1. ordered Ge0.25Si0.75C [Cm, No. 8], under biaxial strain of -1% in the (001) plane: GFN1-xTB (tight binding) volume 12 Å³/atom
2. Hf [Fm-3m]: r2SCAN volume 23 Å³/atom [experimental value: Hf (P63/mmc): volume 22.35 Å³/atom (diffraction)]
3. Zr6CN3 [R3, No. 146], under biaxial strain of -4.5% in the (0001) plane: r2SCAN volume 14 Å³/atom
4. SnSi7 [R3]: GFN1-xTB (tight binding) volume 21 Å³/atom